Calculated properties

1. Th2SbO2I (space group P4mm), on the lattice of Th2AsO2I: GGA-PBEsol elastic stiffness coefficient c33 80.00 GPa, elastic stiffness coefficient c44 73.74 GPa, ν_H 0.221, polycrystalline longitudinal sound velocity 3.999 km/s, S-wave velocity of the polycrystalline material 2.394 km/s, Debye temperature from elastic constants 286.0 K
2. AlGa₃Sb₄ (space group P4̄3m, #215), [111] axis strained uniaxially by +1.2%: GGA-PBE strain energy per atom 1.008 meV atom⁻¹, σ (uniaxial, tension positive) 0.954 GPa
3. Sr₂TiTaO₆ (space group I4/m, #87): GGA-PBEsol volume 12.4 Å³/atom
4. Ta₅MoC₃N₃ (space group Imm2, #44): PET-OMat-S (machine-learned potential) Voigt–Reuss–Hill shear modulus 160.5 GPa, Young's modulus (Voigt–Reuss–Hill average) 406.6 GPa, ν_H 0.267, polycrystalline longitudinal sound velocity 6.292 km/s, S-wave velocity of the polycrystalline material 3.549 km/s, Debye temperature from elastic constants 517.5 K
5. ZnMn2Te4 (space group Fd-3m): SCAN electronic density of states near the Fermi level (within about 0.4 eV) 0.324 states/eV per atom, spin polarization P close to the Fermi level 91.73 %, largest single-site spin moment (m_max) 4.108 μ_B
6. Y₂Bi₂SbCl (space group P3m1, #156): PET-OMat-S (machine-learned potential) (remark: doubtful: it includes the strain energy of another functional's geometry) formation energy per atom -0.58 eV atom⁻¹
7. delta-WN (space group P-6m2): GGA-PBEsol D_calc 16.26 g/cm^3, mean nearest-neighbour (NN) spacing 2.185 Å, cell parameter a 2.847 Å, unit cell dimension c 2.878 Å, average distance from the N site to its 6 nearest neighbors 2.185 Å [experimental value: density = 15940 kg/m³ (hexagonal), a = 2.89, c = 2.83 Å (diffraction)]
8. Ti₃AlC₂ (space group P6₃/mmc, #194): r²SCAN bulk elastic modulus 168 GPa [experimental value: bulk modulus = 156 GPa (MAX phase)]
9. InGaAl₂N₄ (space group P3m1, #156), ε_biax = -1% in the (0001) plane: GGA-PBE directional harmonic mean hole mass ⟨1/m_h*⟩⁻¹ 0.646 m0, strain energy per atom 2.823 meV atom⁻¹, half-trace of the in-plane stress tensor (compression negative) -3.689 GPa
10. Sr2N (space group R-3m): PET-OMAD-S (machine-learned potential) volume 30.5 Å³/atom
11. In₃AlB₂N₆ (space group Cm, #8): PET-MAD-S 1.6 (machine-learned potential) volume 11.1 Å³/atom
12. In₂AsSb (space group P3m1, #156), ε_biax = +1% in the (0001) plane: GGA-PBE cell parameter a 4.571 Å, unit cell dimension c 7.412 Å, D_calc 5.279 g/cm^3, mean nearest-neighbour (NN) spacing 2.744 Å, distance from indium to the closest atom in its first coordination shell 2.692 Å, longest In–neighbour distance in the first coordination sphere 2.881 Å
13. spinel Mg₂VO₄, alternating spin-up and spin-down (001) planes: LAK (remark: doubtful: the average over energy may be far from the value at the Fermi level itself, and can even change the other way) electronic density of states near the Fermi level (within about 0.4 eV) 0.384 states/eV per atom
14. La2RuTiO6 (space group Fm-3m), at 15 GPa: GGA-PBEsol (remark: doubtful: the gap is so narrow that the bands may be crossed or inverted) theoretical E_g 0.07 eV
15. SrLaCuO₄ (space group I4mm, #107), ε_biax = +3% in the (001) plane: r²SCAN electronic density of states near the Fermi level (within about 0.2 eV) 0.220 states/eV per atom, strain energy per atom 13.92 meV atom⁻¹, half-trace of the in-plane stress tensor (compression negative) 5.732 GPa
16. Mn₃ZnC (space group Pm3̄m, #221), moments aligned ferromagnetically: RPBE electronic density of states near the Fermi level (within about 0.4 eV) 0.717 states/eV per atom, spin polarization P close to the Fermi level -33.08 %, largest single-site spin moment (m_max) 2.383 μ_B [experimental value: Mn3ZnC (Pm-3m): ordered moment = 1.3 μB (powder, for Mn, 295 K, neutron diffraction)]
17. CdHgSe₂ (space group P4̄m2, #115): GGA-PBE cell parameter a 4.415 Å, unit cell dimension c 6.223 Å, D_calc 6.446 g/cm^3, mean nearest-neighbour (NN) spacing 2.695 Å, distance from selenium to the closest atom in its first coordination shell 2.689 Å, longest Se–neighbour distance in the first coordination sphere 2.713 Å
18. LiMnO2 (space group P-1), -4.5% biaxial strain in the (001) plane: MACE-MPA-0+D3(BJ) (machine-learned potential) volume 8.9 Å³/atom [experimental value: unstrained LiMnO2 (Pmmn): volume = 9.17 Å³/atom (diffraction)]
19. V2Ir3Cu3 (space group P-4m2), at 10 GPa: BLYP electronic density of states near the Fermi level (within about 0.2 eV) 0.981 states/eV per atom
20. CdHfNSb (space group P3m1): PET-OMat-S (machine-learned potential) elastic stiffness coefficient c11 47.55 GPa, elastic stiffness coefficient c12 30.20 GPa, elastic stiffness coefficient c13 44.77 GPa, elastic stiffness coefficient c33 82.24 GPa, elastic stiffness coefficient c44 -6.04 GPa
21. CoPd (space group Pm-3m): AM05 volume 12.8 Å³/atom
22. MgZnTe₂ (space group P4̄m2, #115), +2.4% equibiaxial strain in (110), other strain components zero: SCAN theoretical E_g 1.65 eV
23. RbAuSe (space group Cmcm), +2.4% biaxial strain in the (100) plane, other dimensions held: PW91 directional harmonic mean hole mass ⟨1/m_h*⟩⁻¹ 0.931 m0, strain energy per atom 3.840 meV atom⁻¹, half-trace of the in-plane stress tensor (compression negative) 0.670 GPa
24. GaBN2 (space group R3m): DFT-LDA (remark: without LO-TO splitting) highest optical phonon frequency at Γ 1088 cm⁻¹